Simulation summary

Formula	Space group	System	experiment	Method	Remark	Result
strontium palladium zinc silicide Sr₂PdZnSi₆	#8	at 20 GPa	-	MS2	-	D(E) averaged from about 0.2 eV below to about 0.2 eV above E_F 0.201 states/eV per atom
hafnium zirconium titanium oxide HfZrTi₂O₈	#12	-2.25% uniaxial strain along [001], other dimensions held	-	PBEsol	-	theoretical electronic band gap 2.13 eV
MgZnO2	Pmn21	-3% uniaxial strain along [010], other dimensions held	-	revPBE+D3	-	energy relative to the unstrained structure 5.427 meV atom⁻¹; uniaxial normal stress (compression negative) -4.777 GPa
V4P	Pm-3m	-	-	PET-MAD-S 1.6 (machine-learned potential)	-	formation energy 0.31 eV atom⁻¹
Al₅GaP₂Sb₄	#8	-	-	mBJ	-	theoretical electronic band gap 1.10 eV
Ag-Cu-Sn compound Ag₁₁CuSn₄	#42	-	-	PBEsol	-	D(E) averaged from about 0.4 eV below to about 0.4 eV above E_F 0.250 states/eV per atom
niobium antimonide NbSb₂	#12	-	-	r²SCAN	-	shortest Sb–X distance (X in the first shell) 2.813 Å; maximum distance from Sb to its first-shell neighbors 3.049 Å
LiBiNF	R3m	-	-	PET-MAD-S 1.6+D3(BJ) (machine-learned potential)	-	lowest zone-center optical phonon frequency (negative if imaginary) 63.93 cm-1
Be₅CdS₃Te₃	#156	-	-	LDA	-	mean atomic volume 19.2 A^3/atom
PtPd2	Cmcm	-	-	PBEsol	-	ΔE vs. I4/mmm order -5.571 meV atom⁻¹
α-Bi₂O₃	-	+3% biaxial strain in the (010) plane	-	r²SCAN	-	hole eff. mass (directional harmonic avg.) 1.223 mₑ; energy relative to the unstrained structure 11.14 meV atom⁻¹; average of the two in-plane principal stresses (tension taken as positive) 3.603 GPa
calcium strontium hafnium oxide CaSrHf₂O₆	#38	-	-	PBEsol	-	m_e* 0.71 mₑ
wurtzite ZnO	#186	-	electronic permittivity 3.75 (wurtzite)	PBE	doubtful	average high-frequency dielectric constant 4.973
lithium zinc boride LiZn₃B	#191	at 6 GPa	-	PBE	-	lattice parameter along the a axis 5.142 Å; c 5.660 Å; density ρ 5.481 g/cm^3; ⟨d_NN⟩ 2.297 Å
TiSiO₄	#65	+1.5% uniaxial strain along [001]	-	GW (G₀W₀@PBE)	-	theoretical min. direct gap 2.865 eV
hafnium tin selenide HfSnSe₄	#74	on the lattice of HfSnS4	-	r²SCAN	-	lowest zone-center optical phonon frequency (negative if imaginary) 24.51 cm-1
mercury indium gallium telluride HgInGaTe₄	#82	-	-	PET-OMAD-S (machine-learned potential)	-	B_0 26 GPa
lanthanum ruthenium aluminum oxide La₂RuAlO₆	#87	-	-	PBEsol	-	net spin moment 0.10 μB per atom
Al₂GaPAs₂	#156	-1% biaxial strain in the (0001) plane	-	GW (G₀W₀@PBE)	-	theoretical electronic band gap 1.73 eV
HfSeO	-	two-dimensional (2D) nanosheet	-	rVV10	doubtful	E_vac − E_CBM 2.72 eV
lanthanum manganese oxide La₂Mn₂O₇	#36	-	-	PBE+U	-	formation energy -2.81 eV atom⁻¹
Mo₄Te₃S₅	#8	-1.5% biaxial strain in the (100) plane, other dimensions held	-	PBE+D3(BJ)	-	energy relative to the unstrained structure 6.823 meV atom⁻¹; average of the two in-plane principal stresses (tension taken as positive) -3.567 GPa
CsCl-type CsBr	#221	-	formation enthalpy -395 kJ/mol (298 K)	PBE	-	formation energy -1.85 eV atom⁻¹
α-Ga₂O₃	-	+1.5% biaxial strain in the (0001) plane	Ga2O3 (alpha (corundum, rhombohedral), R-3c): electron mass 0.297 m_e (film, in the basal plane, infrared ellipsometry)	optB88-vdW	-	m_e* 0.21 mₑ